Calculated properties

We ran r2SCAN0 on NiSO4 in Cmcm and found that its length of lattice vector a is 5.137 angstrom, its unit-cell edge length b is 7.822 angstrom and its c lattice constant is 6.300 angstrom. As measured, it has a = 5.155, b = 7.842, c = 6.338 Å (diffraction, on the paper's own axes).
We ran r2SCAN on full-Heusler Co2MnGe and found that its V/N is 11.5 Å3/atom.
We ran revPBE+D3 on perovskite KZnF3 in #221 and found that its V/N is 14.1 Å3/atom. Measurements on KZnF3 (Pm-3m) find a volume of 13.29 Å³/atom (diffraction).
When scheelite-type CaMoO4 (on the r2SCAN structure) is calculated with AFQMC, the E_coh is 5.88 eV per atom.